Crystal  Space group  System  Method  Cell volume per atom [A^3/atom]  observed
monoclinic Tl2SrPbI6  C2/m  -4.5% biaxial strain in the (001) plane  r2SCAN meta-GGA  40.9  -
hexagonal LiO  P-62m  -  DFT (PBEsol)  8.1  LiO (P63/mmc): volume = 8.47 Å³/atom (diffraction)
rhombohedral CdIn4As4S  R3m  +1.5% biaxial strain in the (10-10) plane  DFT (PBEsol)  28.1  -
SnSi2C3  P3m1  -  MACE-MPA-0 (machine-learned potential)  12.4  -
nickeline (NiAs)  -  -2.4% biaxial strain in the (0001) plane  r2SCAN meta-GGA  13.8  unstrained NiAs (P63/mmc): volume = 14.07 Å³/atom (diffraction)
orthorhombic CsCNS  Pnma  +1% biaxial strain in the (001) plane  PET-OMat-S (machine-learned potential)  28.9  unstrained CsCNS (Pnma): volume = 26.31 Å³/atom (diffraction)
tetragonal La2NiIn5Ga5  I-4m2  +0.8% biaxial strain in the (001) plane  SevenNet-0 (machine-learned potential)  23.9  -
rhombohedral NaScPBr  R3m  -  DFT (PBE)  23.8  -
InAlP2  Pmn21  -  RPBE+D3  23.2  -
cubic BaSnO3  -  -1.2% biaxial strain in the (110) plane  DFT (PBEsol)  13.9  unstrained BaSnO3 (Pm-3m): volume = 13.87 Å³/atom (diffraction)
K3Cl2Br  P-3m1  -  CHGNet 0.3.0 (machine-learned potential)  29.4  -
tetragonal Fe4CoPt5  P4/mmm  -2.25% uniaxial strain along [100]  PET-OMat-S (machine-learned potential)  12.9  -
hexagonal delafossite CuScO2  -  -  rigid-ion Morse (force field)  12.7  volume = 12.79 Å³/atom (300 K, diffraction)
cubic TiO2  Fd-3m  at 3 GPa  GFN1-xTB (tight binding)  20.4  TiO2 (P42/mnm) at ambient pressure: volume = 10.39 Å³/atom (diffraction)
orthorhombic KLiAu2S2  Amm2  -  r²SCAN+D3(BJ)-ATM  24.0  -
monoclinic W4S5Se3  Cm  Cm order with 55% unlike pairs  PBE+D3(BJ)  18.4  -
orthorhombic In3AlN2P2  Cmm2  -  DFT (PBE)  19.2  -
cubic perovskite AgMgF3  Pm-3m  -  SevenNet-l3i5 (machine-learned potential)  12.7  -
orthorhombic SnGeN2  Ima2  -1% biaxial strain in the (001) plane  DFT (PBE)  14.1  -
trigonal Cs2NaCl3  P-3m1  -  DFT (PBEsol)  33.9  -
hexagonal YSnPI2  P-6m2  at 6 GPa  rVV10  34.4  -
W2TaMoP4  P-6m2  -  MACE-MPA-0 (machine-learned potential)  14.5  -
tetragonal NaZnP  P4/nmm  +3% uniaxial strain along [001]  PET-OMAD-S (machine-learned potential)  18.7  -
monoclinic MgPdTe4  P21/c  +0.5% biaxial strain in the (010) plane  PET-MAD-S 1.6 (machine-learned potential)  27.6  -
monoclinic LaYO3  Cm  +2% biaxial strain in the (001) plane  PET-OMat-S (machine-learned potential)  15.9  -
Fe7PtPd6  P4/mmm  +0.75% biaxial strain in the (001) plane  EAM (force field)  13.3  -
rhombohedral MgZnO2  R-3m  +2% uniaxial strain along [1-100]  rigid-ion Morse (force field)  9.4  -
Sc2InN3  Immm  -  DFT (PBEsol)  11.7  -
Pb2Sn4S3Se3  P2/m  -0.8% biaxial strain in the (001) plane  DFT (PBEsol)  25.5  -
α-SnO  P4/nmm  -  rev-vdW-DF2  17.9  volume = 18.13 Å³/atom (296 K, diffraction)
monoclinic Mg2SiGeO6  Cm  -  rigid-ion Morse (force field)  10.7  -
GeSc2Te4  I-4m2  -  CHGNet 0.3.0 (machine-learned potential)  29.1  -